| formula | space group | system | theory | result | observed |
|---|---|---|---|---|---|
| hexagonal TaMnSi | #189 | - | PBE | bulk modulus 204 GPa | - |
| tetragonal HoNbRu₄Ge₂ | #141 | no spin | PBE | shear modulus 83 GPa; Young's modulus 218 GPa | - |
| tetragonal Cs₂HfAl₂As₄ | #132 | - | r²SCAN+rVV10 | shear modulus 22.9 GPa; Young's modulus 56 GPa | - |
| monoclinic GdLuCu₂Se₄ | #11 | - | r²SCAN+rVV10 | density 7.06 g/cm³; energy above competing phases 29 meV/atom; cohesive energy 4.86 eV/atom | - |
| KTl2GaF6 | R-3 | - | r²SCAN+rVV10 | formation energy -2.63 eV/atom | - |
| monoclinic LiEu₂AlO₄ | #11 | - | PBE | density 6.36 g/cm³; energy above competing phases 74 meV/atom; cohesive energy 5.36 eV/atom; states at Fermi level 0.10 per eV per atom | - |
| hexagonal EuPd₃Si₂ | #191 | - | PBE | density 8.22 g/cm³; energy above competing phases 63 meV/atom; cohesive energy 4.44 eV/atom; states at Fermi level 0.77 per eV per atom | - |
| cubic barium hexafluorophosphate (Ba(PF₆)₂) | #205 | - | r²SCAN+rVV10 | volume 13.7 Å³/atom | - |
| K2Na3TlO4 | P21/m | - | r²SCAN | magnetic moment 0.00 μB/atom | - |
| tetragonal TiBeGe | #129 | - | r²SCAN | shear modulus 79 GPa; Young's modulus 199 GPa | - |
| rhombohedral KNiP₃O₉ | #146 | - | r²SCAN+U | volume 14.7 Å³/atom | volume 14.58 Å³/atom (diffraction) |
| cubic Zr₆PtCd | #200 | - | r²SCAN | calculated band gap 0.00 eV | - |